DFT results

| Compound | Symmetry | System | Functional | Remark | Cell volume per atom [Å³/atom] | experimental value |
|---|---|---|---|---|---|---|
| orthorhombic Nb2CN | Pmmn | - | DFT-r2SCAN | - | 11.0 | - |
| Ir2CuZn | C2/m | - | DFT (LDA) | - | 13.0 | - |
| Rb2Zn2OS2 | C2/m | - | MACE-MPA-0 (machine-learned potential) | - | 23.0 | - |
| Ru7Cu | Fm-3m | - | PET-OMat-S (machine-learned potential) | - | 13.7 | - |
| orthorhombic Ge2AlTaO6 | Pmm2 | - | DFT-r2SCAN | - | 11.8 | - |
| Cs3RbAu2Sb2 | Pm | - | MACE-MPA-0 (machine-learned potential) | - | 42.2 | - |
| orthorhombic IrPdO4 | Cmmm | +1.5% (001) biaxial strain | DFT-r2SCAN | - | 11.0 | - |
| tetragonal Sc3Cu2Zn | P4/mmm | -1% uniaxial deformation along [110] | MACE-MPA-0 (machine-learned potential) | - | 17.7 | - |
| cubic In3Sn | Pm-3m | - | PET-OMat-S (machine-learned potential) | - | 27.7 | - |
| Zn2Cd2SSe2Te | P1 | - | DFT-r2SCAN | - | 26.1 | - |
| trigonal InAl3Bi4 | P3m1 | - | rev-vdW-DF2 | - | 34.9 | - |
| trigonal WMoRhAl9 | P312 | - | MACE-MPA-0 (machine-learned potential) | - | 15.0 | - |
| half-Heusler TaPtGa | - | -1% uniaxial deformation along [110] | DFT-r2SCAN | - | 18.1 | - |
| NiCuAl | Imma | - | DFT-HSE06 | - | 12.6 | - |
| tetragonal Rb2GeF4Br2 | I4/mmm | +1.5% (100) biaxial strain | PET-MAD-S 1.6+D3(BJ) (machine-learned potential) | - | 24.8 | - |
| MgCdTe2 | Pmn21 | - | DFT-r2SCAN | - | 34.5 | - |
| In2Ga2STe3 | Pm | - | r2SCAN+D3(BJ) | - | 30.9 | - |
| orthorhombic SrCuAl3 | Fmm2 | - | PET-MAD-S 1.6 (machine-learned potential) | - | 20.3 | - |
| orthorhombic CsMgAgS2 | Cmme | -3% (010) biaxial strain | AM05 | - | 26.2 | - |
| trigonal Ag2Zn3 | P-3m1 | - | DFT-HSE06 | - | 17.9 | - |
| VPd3 | Pm-3m | - | DFT-HSE06 | doubtful | 15.0 | VPd3 (I4/mmm): volume = 14.34 Å³/atom (diffraction) |
| Y4Zr | I4/m | - | SevenNet-l3i5 (machine-learned potential) | - | 30.2 | - |
| tetragonal SrAgPd2Ga | I-4m2 | - | DFT-r2SCAN | - | 21.0 | - |
| cubic SrYAl4 | F-43m | - | DFT-r2SCAN | - | 21.6 | - |
| tetragonal Ni3Al2Si | P4/mmm | - | DFT-PBEsol | - | 11.4 | - |
| La2AlGe | C2 | - | PET-MAD-S 1.6 (machine-learned potential) | - | 27.9 | - |
| orthorhombic V3MoSi2Ge2 | Pmm2 | - | PET-OMAD-S (machine-learned potential) | - | 13.8 | - |
| monoclinic Y2ScCu3O6 | C2/m | - | DFT-r2SCAN | - | 14.4 | - |
| trigonal Be3MgS3Se | P3m1 | - | BLYP+U | - | 17.8 | - |
| rhombohedral Cs3RhF6 | R-3 | - | DFT (LDA) | - | 19.5 | - |
| orthorhombic BaMgN12 | F222 | - | r2SCAN+D4+SOC | - | 13.9 | - |
| Sn3Ge3C4 | R3m | - | DFT-HSE06 | - | 16.9 | - |